Within DFT-LDA, the cesium lithium chloride CsLiCl₂ in P4/nmm is found to have a volume of 26 Å³ per atom.
Within rVV10, CaTlSCl in R3m is found to have a volume of 28 Å³ per atom.
Within BLYP, SnGe₇Pb₄ in P3m1 is found to have a volume of 34 Å³ per atom.
Sr₄GeTeI₂ in P2/m was studied in AM05, where its volume equals 38 Å³ per atom.
Within SevenNet-0+D3(BJ) (machine-learned potential), AgSCO₃F₃ in R-3 is found to have a volume of 14 Å³ per atom. Measurements on it find a volume of 14.78 Å³/atom (100 K, diffraction).
the sodium lithium telluride NaLiTe in F-43m was studied in SevenNet-0 (machine-learned potential), where its volume equals 28 Å³ per atom. In experiments on NaLiTe (Pnma), the volume is 25.07 Å³/atom (diffraction).
Within r2SCAN meta-GGA, HgMg₃S₃Te in R3m is found to have a volume of 26 Å³ per atom.
Ag2In2Te3Se in C2 was studied in SevenNet-0 (machine-learned potential), where its volume equals 34 Å³ per atom.
Mg₂V₂IBr₇ in Cm was studied in rVV10 (remark: not the ground state), where its volume equals 27 Å³ per atom.
the Ir-Co compound Ir₄Co in I4/m was studied in AM05, where its volume equals 13 Å³ per atom.
Within PET-OMat-S (machine-learned potential), CoAuBi3 in P21/m (+1% biaxial strain in the (001) plane) is found to have a volume of 26 Å³ per atom.
the V-Ru compound V₂Ru in I4/mmm was studied in r2SCAN meta-GGA, where its volume equals 13 Å³ per atom.
Within MACE-MPA-0 (machine-learned potential), the cadmium scandium nitride CdSc₃N in Pm-3m is found to have a volume of 18 Å³ per atom.
ZrSn5O3 in P31m was studied in r2SCAN meta-GGA, where its volume equals 23 Å³ per atom.
Within HSE06 hybrid DFT, ScRh2Ge2 in I4/mmm is found to have a volume of 16 Å³ per atom.
Sr2CuGa in R3m was studied in r²SCAN+SOC, where its volume equals 34 Å³ per atom.
Within PET-OMAD-S (machine-learned potential), Ti5Rh3 in Im-3m is found to have a volume of 15 Å³ per atom.
the hafnium tantalum tungsten carbide Hf₂Ta₃WC₆ in P-3m1 was studied in r2SCAN meta-GGA, where its volume equals 11 Å³ per atom.
Within DFT-LDA, the palladium silicide Pd₂Si₃ in P6₃/mmc (uniaxial strain ∥ [0001]: +2.4%) is found to have a volume of 15 Å³ per atom.
Within PET-MAD-S 1.6 (machine-learned potential), pyrochlore Lu2Ge2O7 in Fd-3m is found to have a volume of 11 Å³ per atom. When Lu2Ge2O7 (P41212) is measured, the volume is 12.57 Å³/atom (diffraction).
Within r²SCAN+SOC, the cesium potassium bromide CsKBr₂ in R-3m (under 1 GPa pressure) is found to have a volume of 40 Å³ per atom.
Within DFT (PBEsol), the lanthanum yttrium tin oxide La₂Y₂Sn₂O in I4/mmm is found to have a volume of 26 Å³ per atom.
Within r2SCAN meta-GGA, the sodium indium iodide Na₂InI₃ in Immm is found to have a volume of 37 Å³ per atom.
Within rigid-ion Morse (force field), SrZnO2 in P3121 is found to have a volume of 15 Å³ per atom. Experiment gives SrZnO2 (Pnma) a volume of 13.90 Å³/atom (diffraction).